| Formula | Space group | Case | observed | Functional | Remark | Result |
|---|---|---|---|---|---|---|
| Pt3TaSe8 | P-3m1, trigonal | - | - | HSE06+D3(BJ) | - | density of states within about 0.4 eV of the Fermi level 0.157 states/eV per atom |
| Cu2Ni3Co | Pmn2_1, orthorhombic | (100) surface plane, d_slab = 3.7 Å | - | PBEsol | - | density of states within about 0.2 eV of the Fermi level 1.286 states/eV per atom; largest spin moment on one atom 1.958 μB |
| WSnCdO6 | P4_2nm, tetragonal | - | - | HSE06 | - | lattice constant a 4.838 Å; lattice constant c 9.495 Å; density 7.635 g/cm³; mean distance to the nearest neighbour 1.960 Å; shortest distance between two atoms 1.877 Å |
| Ni2CoRu | R-3m, rhombohedral | (10-10) surface plane, d_slab = 5.9 Å | - | optPBE-vdW | doubtful: it includes the strain energy of another functional's geometry | surface energy 2.4 J/m2 |
| KNO2 | P21/c | - | KNO2 (Cm): volume = 18.41 Å³/atom (diffraction) | PBEsol | - | volume 18 Å³/atom |
| Nb3Se4 | P6_3/m, hexagonal | Te_{Se} defect (6-fold site), on 1 of 24 sublattice sites | - | SOGGA11 | - | density of states within about 0.4 eV of the Fermi level 0.460 states/eV per atom |
| WMo3N2 | P-4m2 | - | - | LDA | - | density of states within about 0.4 eV of the Fermi level 0.649 states/eV per atom |
| In3PtY4 | P4/mmm, tetragonal | - | - | r2SCAN | - | volume 25 Å³/atom |